* ordered Sn0.375Ge0.25Si0.375 (Cm): PET-OMat-S (machine-learned potential) mean atomic volume 26.8 Å3/atom
* Hf-Sc-In compound Hf5Sc3In (Fmm2): r2SCAN meta-GGA E_form -0.04 eV/atom
* ordered BaZr0.5Ti0.5N2 (P4mm): DD-RSH-CAM calculated VBM–CBM gap 2.39 eV
* Pb2SnS2Te (P3m1): HLE17 orientationally averaged effective hole mass (harmonic average) 0.235 m_0
* BeCd4SSe4 (Imm2): DFT (PBEsol) mean atomic volume 24.9 Å3/atom
* Ga3NP2 (Imm2), +1.6% biaxial strain in the (001) plane: DFT (PBEsol) mean atomic volume 17.0 Å3/atom
* B4AsBi3 (I-42m): r2SCAN meta-GGA orientationally averaged effective hole mass (harmonic average) 0.142 m_0, highest phonon frequency at q = 0 for the cell used in the calculation 611.5 1/cm
* cesium beryllium phosphide CsBe4P3 (P4/mmm), external pressure of 8 GPa: HSE06 hybrid DFT calculated direct band gap 1.280 eV
* SnMoTe4 (P-6m2), on the lattice of TiMoTe4: r2SCAN meta-GGA electronic density of states near the Fermi level (within about 0.2 eV) 0.344 states/eV per atom
* Pd-Au-Al compound Pd2AuAl (P4/mmm): PET-OMAD-S (machine-learned potential) Hill-averaged shear modulus GH 46.65 GPa, polycrystalline Young's modulus (Hill) 128.1 GPa, C11 220.2 GPa, C12 130.0 GPa, C13 154.7 GPa, C33 195.1 GPa
* Na4H4TeSSe2 (Cm): DFT (PBEsol) (remark: without LO-TO splitting) highest optical phonon frequency at Γ 2420 1/cm
* Mg-Ti-Au-Cu compound MgTiAuCu (F-43m): HSE06 hybrid DFT calculated VBM–CBM gap 0.00 eV
* ordered SnS0.25Se0.5Te0.25 (R3m): rSCAN (remark: doubtful: it includes the strain energy of another functional's geometry) E_form -0.37 eV/atom
* InGaAl4P2Sb4 (Cm): r²SCAN+SOC mean atomic volume 27.0 Å3/atom
* CsLiSeO4 (F-43m): AM05 K0 32 GPa
* rhodium gallium sulfide RhGaS (Pmn21), -2% [010] uniaxial strain: HSE06 hybrid DFT (remark: without LO-TO splitting) highest optical phonon frequency at Γ 429 1/cm
* strontium cobalt copper oxide SrCo2CuO4 (P4/mmm): r2SCAN meta-GGA net spin moment 0.81 Bohr magnetons per atom
* HfTi2SnC4 (P3m1): EV93 (remark: doubtful) CBM effective mass 0.98 m_0
* Ba-Rh-Au compound BaRhAu2 (R-3m): r2SCAN meta-GGA electronic density of states near the Fermi level (within about 0.2 eV) 0.587 states/eV per atom, Fermi velocity averaged over the Fermi surface 4.923 10⁵ m/s, unscreened plasma energy averaged over polarisation directions 4.070 eV, intraband plasma frequency ωp (E ∥ ab) 4.748 eV, Drude plasma frequency for light polarized along c 2.149 eV, ρ0λ averaged over transport directions 15.68 10⁻¹⁶ Ω m²
* PtB (Cmcm), on the lattice of NiB: HISS electronic density of states near the Fermi level (within about 0.2 eV) 0.125 states/eV per atom
* titanium tungsten oxide TiW2O8 (P-3m1): vdW-DF-C09 orientationally averaged effective hole mass (harmonic average) 3.753 m_0
* B2NP (P-4m2): PET-OMat-S (machine-learned potential) lowest optical-branch frequency at the BZ center (negative for an imaginary mode) 254.3 1/cm, Tr(κL)/3 at 300 K 77.00 W/m·K, κL (⊥ c, 300 K) 83.45 W/m·K, c-axis lattice thermal conductivity at 300 K 64.09 W/m·K, direction-averaged lattice contribution to the thermal conductivity at 300 K with every element isotopically pure 81.25 W/m·K
* boron phosphide (R-3m): evGW0@PBEsol calculated direct band gap 3.258 eV; vs measured: BP (F-43m): smallest direct gap = 4.25 eV (film, photo- and electroreflectance)
* calcium palladium silicide Ca2Pd3Si (R-3m): optB88-vdW (remark: doubtful: it includes the strain energy of another functional's geometry) E_form -0.83 eV/atom
* ZnPbSnSe3 (P3m1): DFT (PBEsol) E_form -0.43 eV/atom
* CaPtSiGe2 (I4mm): DFT (PBEsol) electronic density of states near the Fermi level (within about 0.2 eV) 0.320 states/eV per atom, Hill-averaged shear modulus GH 32.99 GPa, polycrystalline Young's modulus (Hill) 89.08 GPa, C11 132.8 GPa, C12 72.41 GPa, C13 84.40 GPa
* PoGa2S4 (I4/m), +3.6% biaxial strain in the (001) plane, other dimensions held: vdW-DF-cx strain energy per atom 7.571 meV atom⁻¹, half-trace of the in-plane stress tensor (compression negative) 1.463 GPa
* CaAl2Ga2O7 (P-1): r2SCAN meta-GGA calculated VBM–CBM gap 4.01 eV
* BiSbSe3 (Pmn21): r²SCAN+rVV10 orientationally averaged effective hole mass (harmonic average) 0.827 m_0
* Li-Ti-Rh-Sn compound LiTiRhSn (F-43m): r2SCAN meta-GGA CBM effective mass 0.91 m_0
* scandium aluminum nitride ScAl2N3 (P-6m2), -1.5% [1-100] uniaxial strain: DFT (PBEsol) mean atomic volume 11.0 Å3/atom
* strontium zinc platinum germanide SrZn2PtGe (I4mm), in the SrMg2PtGe lattice: HSE06 hybrid DFT electronic density of states near the Fermi level (within about 0.2 eV) 0.384 states/eV per atom